Calculated properties

According to r²SCAN+rVV10, 2H-WSSe (space group P63mc, hexagonal) has a calculated widest gap near the Fermi level of 1.061 eV and a calculated gap between filled and empty levels of 1.061 eV. Measurements on WSSe (P3m1) find an optical gap of 1.9 eV (film, 1 layer, 0 K, photoluminescence).

According to PBEsol, a neutral tellurium-on-selenium antisite defect (site 2 of 2) in Zn3SeTe2 (space group P3m1, trigonal) (36-atom supercell) has a calculated widest gap near the Fermi level of 0.737 eV and a calculated gap between filled and empty levels of 0.737 eV.

According to LDA, a neutral missing silicon atom in Sn3SiC4 (space group P-43m, cubic) (32-atom supercell) has a calculated widest gap near the Fermi level of 1.345 eV and a calculated gap between filled and empty levels of 0.000 eV.

According to r2SCAN, a neutral missing silicon atom in GeSi2O6 (space group C2, monoclinic) (36-atom supercell) has a calculated widest gap near the Fermi level of 2.836 eV and a calculated gap between filled and empty levels of 0.730 eV.

At the HSE06@PBE level, a neutral cadmium interstitial in Cd4SSe2Te (space group Pm, monoclinic) (biaxial ε∥ = -1%, (001) plane in the ordered lattice's basis, cell size 32 atoms) shows a calculated widest gap near the Fermi level of 0.557 eV and a calculated gap between filled and empty levels of 0.557 eV.

At the HSE03 level, Zn2Ca3BaN4 (space group Amm2, orthorhombic) shows a calculated widest gap near the Fermi level of 1.052 eV and a calculated gap between filled and empty levels of 1.052 eV.

At the HSE06 level, a neutral phosphorus-on-antimony antisite defect in Al3PAsSb (space group Cm, monoclinic) (36-atom supercell) shows a calculated widest gap near the Fermi level of 1.631 eV and a calculated gap between filled and empty levels of 1.631 eV.

According to HSE06@PBE, a hafnium-for-tin substitution in 1T-SnS2 (1 out of 9) has a calculated widest gap near the Fermi level of 1.820 eV and a calculated gap between filled and empty levels of 1.820 eV. Experimentally, undoped SnS2 (CdI2 type, P-3m1) has a band gap of 2.22 eV (single crystal, 300 K, indirect, allowed transitions, optical absorption).